{"formula": "Al2InSb3", "sg": "Imm2", "xc": "DFT-PBEsol", "conduction-band effective mass [m₀]": 0.05}
{"formula": "Ag2CaSe2", "sg": "P-3m1", "case": "with the lattice vectors of CaAg2Te2", "xc": "DFT-HSE06", "calculated minimum direct energy gap [eV]": 1.284}
{"formula": "Ti5Ru", "sg": "P4/mmm", "xc": "DFT-HSE06", "C33 [GPa]": 186.5, "C44 [GPa]": 84.09, "Poisson's ratio (Hill)": 0.275, "vL (polycrystal) [km s⁻¹]": 6.505, "transverse wave speed cT in a polycrystalline solid [km s⁻¹]": 3.624, "θD from elastic constants [K]": 474.2}
{"formula": "Cu2Br3Cl", "sg": "Pm", "xc": "BEEF-vdW", "remark": "doubtful: it relaxed to a cell whose proportions differ from the given one's by over 8%", "atomic volume [Å³/atom]": 28.7}
{"formula": "InTlS", "sg": "Cmcm", "case": "with the lattice vectors of KInS", "xc": "DFT-PBEsol", "lowest q = 0 optical phonon frequency ν_opt (minus sign if imaginary) [1/cm]": 14.36}
{"formula": "MoTiSi4", "sg": "F222", "xc": "rev-vdW-DF2", "density of states within about 0.2 eV of the Fermi energy [states/eV per atom]": 0.351}
{"formula": "α-V2O5", "xc": "PBE0", "calculated energy gap [eV]": 4.18, "observed": "band gap = 2.24 eV (single crystal, semiconducting state)"}
{"formula": "MgCaPH", "sg": "R-3m", "case": "biaxial ε∥ = +1%, (11-20) plane", "xc": "DFT-PBEsol", "remark": "without LO-TO splitting", "ω_max(Γ) [1/cm]": 1117}
{"formula": "Pt3Fe", "sg": "I4/mmm", "xc": "SevenNet-l3i5 (machine-learned potential)", "formation energy per atom [eV per atom]": -0.11, "observed": "Pt3Fe (Pm-3m): formation enthalpy = -0.2145 eV/atom (high-temperature direct synthesis calorimetry)"}
{"formula": "Ga4ZnP4S", "sg": "R3m", "xc": "PET-OMAD-S (machine-learned potential)", "C44 [GPa]": 38.13, "Poisson's ratio (Hill)": 0.264, "vL (polycrystal) [km s⁻¹]": 5.692, "transverse wave speed cT in a polycrystalline solid [km s⁻¹]": 3.223, "θD from elastic constants [K]": 393.3}
{"formula": "PbVMg", "sg": "P4/nmm", "case": "at p = 4 GPa", "xc": "SCAN", "atomic volume [Å³/atom]": 18.9}
{"formula": "MnInCu2Se4", "sg": "I-42m", "xc": "r2SCAN+rVV10", "formation energy per atom [eV per atom]": -0.55}